Ni<sub>5</sub>P<sub>3</sub>Sr (Cmcm) by r²SCAN => formation energy per atom -0.76 eV atom⁻¹
BiTi<sub>3</sub> (P4/mmm) by r2SCAN+rVV10 => formation energy per atom -0.16 eV atom⁻¹
CoF (cobalt(I) fluoride) (Fm-3m) by r2SCAN+U => formation energy per atom -1.02 eV atom⁻¹
Ba<sub>2</sub>CrO<sub>6</sub>Pu (Fm-3m) by r2SCAN+U => formation energy per atom -3.07 eV atom⁻¹
Mo<sub>2</sub>Te<sub>6</sub>W (Cm) by r2SCAN+rVV10 => formation energy per atom -0.22 eV atom⁻¹
PdSc (Pm-3m) by r²SCAN => formation energy per atom -0.91 eV atom⁻¹; vs measured: formation enthalpy -178 kJ/mol (give or take 0.023, by direct synthesis calorimetry)
CsF<sub>6</sub>FeK<sub>2</sub> (F-43m) by r2SCAN+U => formation energy per atom -2.94 eV atom⁻¹
CsSb<sub>5</sub>Tc<sub>3</sub> (P6/mmm) by r²SCAN => formation energy per atom -0.07 eV atom⁻¹
Mn<sub>2</sub>O<sub>5</sub>Se (P2<sub>1</sub>/m) by r2SCAN+U+rVV10 => formation energy per atom -1.58 eV atom⁻¹
NbS<sub>4</sub>Ti (P2/m) by r²SCAN => formation energy per atom -1.33 eV atom⁻¹
AgGdS<sub>2</sub> (R-3m) by r2SCAN+rVV10 => formation energy per atom -1.51 eV atom⁻¹
HfIrSb (Pnma) by rev-vdW-DF2 => formation energy per atom -0.58 eV atom⁻¹
B<sub>4</sub>Ta<sub>5</sub>Zr (Amm2) by GGA-PBE => formation energy per atom -0.63 eV atom⁻¹
Sm2Y2BiSb (I4mm) by r²SCAN => formation energy per atom -0.88 eV atom⁻¹
BiMnO<sub>3</sub> (bismuth manganese trioxide) (P2<sub>1</sub>/c) by r2SCAN+U => formation energy per atom -1.67 eV atom⁻¹
As<sub>2</sub>Li<sub>4</sub>Sr (R-3m) by GGA-PBE => formation energy per atom -0.87 eV atom⁻¹
calcite-type cobaltous carbonate by r2SCAN+rVV10 => formation energy per atom -1.43 eV atom⁻¹; vs measured: formation enthalpy -713 kJ/mol, or -1.48 eV/atom (298 K)
β-silver monoiodide by r²SCAN => formation energy per atom -0.31 eV atom⁻¹; vs measured: formation enthalpy -14.9 kcal/mol (hexagonal)
FeMnO<sub>5</sub>Sr<sub>2</sub> (P4/mmm) by r²SCAN => formation energy per atom -2.47 eV atom⁻¹
MnNiO<sub>5</sub>S (Imma) by r²SCAN => formation energy per atom -1.49 eV atom⁻¹
CuFe<sub>2</sub>Na<sub>3</sub>O<sub>6</sub> (P-3m1) by r2SCAN+U => formation energy per atom -1.59 eV atom⁻¹
NaFePO5 (P-1) by r2SCAN+U => formation energy per atom -2.07 eV atom⁻¹
BeCO<sub>3</sub> (beryllium carbonate) (P3<sub>1</sub>21) by r²SCAN => formation energy per atom -2.03 eV atom⁻¹; vs measured: BeCO3 (phase not stated): formation enthalpy -245 kcal/mol (298.15 K)
Cs2NiAs2 (Cmcm) by r2SCAN+rVV10 => formation energy per atom -0.56 eV atom⁻¹
F<sub>4</sub>Lu<sub>2</sub>O<sub>2</sub>Sr (Pm) by r2SCAN+rVV10 => formation energy per atom -4.06 eV atom⁻¹
PbSr<sub>3</sub>Te<sub>4</sub> (P4/mmm) by r2SCAN+rVV10 => formation energy per atom -1.64 eV atom⁻¹
AlLiSiTe<sub>4</sub> (I-4) by HSEsol => formation energy per atom -0.50 eV atom⁻¹
CrF<sub>8</sub>Sb (C2/c) by r2SCAN+U+rVV10 => formation energy per atom -2.62 eV atom⁻¹
B<sub>2</sub>Ni<sub>2</sub>Th (C2/c) by r²SCAN => formation energy per atom -0.52 eV atom⁻¹
FeTa2S6 (Cm) by r2SCAN+rVV10 => formation energy per atom -0.95 eV atom⁻¹
B<sub>2</sub>Mn<sub>2</sub>O<sub>6</sub>Zn (P2<sub>1</sub>2<sub>1</sub>2) by r2SCAN+U => formation energy per atom -2.27 eV atom⁻¹
AsAuSi (R3m) by r2SCAN+rVV10 => formation energy per atom -0.06 eV atom⁻¹